Computed values

Q: What does PBEsol give for Si: silicon with 1 B added and 4 Si removed, in charge state −2, structure 2a864a?
A: The energy from the start is -0.55 eV.

Task: estimate the PBEsol result for HfO2: polar orthorhombic HfO2 with 1 N added and 3 O removed, in charge state −1, structure eed1de.
Answer: energy from the start -0.56 eV

Task: estimate the band alignment in G0W0 (on r2SCAN's bands) result for Li₂BaPbS₄ (100) in I4̄2m, tetragonal.
Answer: ionisation energy by G0W0 7.57 eV and electron affinity by G0W0 at the most stable face 4.64 eV

Task: estimate the r2SCAN meta-GGA result for Ba₂PdAg in Amm2, orthorhombic.
Answer: magnetic moment 0.00 μB per atom

Task: estimate the r2SCAN+rVV10 result for Rb₂Na₂In₂O₃ (010) in P1̄, triclinic.
Answer: semilocal ionisation energy 1.73 eV and semilocal electron affinity 1.13 eV

Q: What does HSE06 hybrid DFT give for β-PbF₂?
A: The theoretical least direct gap is 5.86 eV and the theoretical band gap with spin-orbit coupling is 5.34 eV.
Experiment gives it a band gap of 5.0 eV (CaF2 type, approximate) and a band gap of 5.84 eV (298 K, reflectance).

Q: What does r2SCAN meta-GGA give for Y₆WO₁₂ in R3̄, rhombohedral?
A: The density is 5.89 g/cm³, the energy above competing phases is -17 meV/atom and the cohesive energy is 7.14 eV/atom.
In the lab, Y6WO12 (Fm-3m) shows a density of 6000 kg/m³.

Task: estimate the DFT (PBE) result for NiZnSb in F4̄3m, cubic.
Answer: density 7.73 g/cm³, energy above competing phases -19 meV/atom, cohesive energy 3.08 eV/atom and states at Fermi level 0.40 per eV per atom

Q: What does DFT (PBE) give for the (0001) surface of LaThRu4 in P-3m1?
A: The work function is 2.40 eV.

Task: estimate the r2SCAN+rVV10 result for LaRhSb in Pnma, orthorhombic.
Answer: density 8.68 g/cm³, energy above competing phases -21 meV/atom, cohesive energy 5.39 eV/atom and states at Fermi level 0.74 per eV per atom

Q: What does r2SCAN meta-GGA give for fcc Au (331)?
A: The surface energy is 1.00 J/m².
Experimentally, Au (Fm-3m) has a mean surface energy of 1.41 J/m² (at melting point, in vacuum, zero creep).

Task: estimate the r2SCAN meta-GGA result for K₈OBr₆ in Fm3̄m, cubic.
Answer: formation energy -1.82 eV per atom

Task: estimate the r2SCAN result for SnSe containing 10^20.3 Na atoms/cm³, grown at 700 °C and anion richness 1 (0 = anion-poor, 1 = anion-rich).
Answer: log10 of the holes per cm³ 20.50, acceptor level 0.00104 eV and supersaturation -0.146 eV

Task: estimate the r2SCAN meta-GGA result for rutile CrO2 in P42/mnm.
Answer: formation energy -2.19 eV per atom
Experimentally, it has a formation enthalpy of -598 kJ/mol (298 K).

Q: What does the study of a defect (r2SCAN+rVV10, against HSE06's band edges, with one trapped carrier's self-interaction removed) give for a Ca_Y center in YBiCl₆ in R3̄, rhombohedral?
A: The defect's formation energy in mid-gap, under the growth that favours it is 0.11 eV.

Q: What does DFT (PBE) give for Mg₃Cu₅As₄ in Pm, monoclinic?
A: The formation energy is -0.25 eV per atom.